Simulation summary

orthorhombic Pb2Pd3As (Cmc2_1), (100) face
functional: r²SCAN
C adsorption energy (r2SCAN): 4.121 eV
ΔE_ads(CH3) at the r²SCAN level: 1.16 eV
difference in adsorption energy (C minus CH3) at the r2SCAN level: 2.96 eV

monoclinic Ti5ScN6 (C2/m)
functional: r²SCAN
net spin moment: 0.00 μB per atom

rhombohedral Sn3Co2Te3 (R-3)
functional: HSE
computed Eg: 1.07 eV

orthorhombic CaBaSi (Pnma), Zn at an interstitial site
functional: r²SCAN, against HSE06's band edges
donor ionization energy ΔED from the conduction band edge: 0.02 eV
depth ΔE of the deepest defect level from the closer of Ec and Ev: 0.15 eV

orthorhombic Ga6Sr5O14 (Cmc2_1)
functional: r²SCAN
bulk modulus B0: 89 GPa

BeHgSi2As4 (I-4)
functional: HSE
E_form: -0.14 eV atom⁻¹

cubic FeZr26P27 (Fm-3m)
functional: r²SCAN
E_form: -1.45 eV atom⁻¹

orthorhombic Bi2Sr3O (Cmcm)
functional: a learned potential, on slabs that it relaxed and DFT didn't
mean surface energy γ of the equilibrium morphology (slabs relaxed by ML force field, not by DFT): 0.613 J/m^2
fractional contribution of the dominant facet family to the Wulff surface area, using MLFF-relaxed rather than DFT-relaxed slabs: 22 %
equilibrium morphology flatness from MLFF-optimised slabs without DFT re-optimisation: 1.21
Wulff shape elongation (MLIP-relaxed slabs, no DFT relaxation): 1.02
Wulff particle sphericity Ψ (surface slabs relaxed by a machine-learning force field, not DFT): 0.95

rhombohedral InCdPS (R3m)
functional: r²SCAN+rVV10
V/N: 25.3 Å³/atom

orthorhombic CaScO4B (Pnma)
functional: r²SCAN
bulk modulus B0: 122 GPa

tetragonal TaRaO2N (P4/mmm), (201) face
functional: r²SCAN+rVV10
surface energy γ: 1.12 J/m^2

triclinic Ca11PbO12F12 (P1)
functional: r²SCAN
net spin moment: 0.00 μB per atom

Magnéli phase V5O9 (P-1), (10-2) surface
functional: r²SCAN
work function φ: 4.97 eV

monoclinic Ba2Ca2P2O11Se (P2_1/c), site: Ba2
functional: an estimate of Ce³⁺'s light (r²SCAN+U ΔSCF and a learned potential's force constants, scaled to measurement)
remark: in a strongly distorted host
estimated Ce³⁺ 5d–4f photoluminescence (PL) energy: 3.63 eV

monoclinic HgAg2GeTeS3 (Cm)
functional: HSE06 with spin-orbit coupling
computed Eg: 0.80 eV

tetragonal dihafnium silicide (Hf2Si) (I4/mcm), (211) face
functional: LDA
surface energy γ: 2.42 J/m^2

1T-HfSe2 (P-3m1)
functional: HSE
computed Eg: 1.01 eV
experiment: band gap = 1.13 eV (n-type)

rhombohedral Al3U2Si (R-3m)
functional: r²SCAN
energy gain of the FM state over the most stable alternative spin configuration: -92.7 meV per magnetic atom

hexagonal Cd5Au (P-62m)
functional: r²SCAN
V/N: 20.3 Å³/atom

tetragonal Sn2ZnBeAs4 (I-42m)
functional: HSE
computed Eg: 0.82 eV

rosiaite-type strontium metaantimonate, (11-22) face
functional: r²SCAN
surface energy γ: 1.08 J/m^2

cubic Al20Cr2Ce (Fd-3m)
functional: r²SCAN
net transport spin polarization along the majority-spin direction: -12 %
minimum plasma frequency over all directions: 2.70 eV
ωp (maximum over directions): 2.70 eV
ρ0λ: 23.4 10⁻¹⁶ Ω m²
best-axis ρλ product: 23.4 10⁻¹⁶ Ω m²
resistivity times electron mean free path along the axis where the product is largest: 23.4 10⁻¹⁶ Ω m²

Ni3Si (I-4), (112) surface, no spin
functional: r²SCAN
surface energy γ: 2.18 J/m^2

HoCuPb (P63/mmc)
functional: r²SCAN
E_form: -0.43 eV atom⁻¹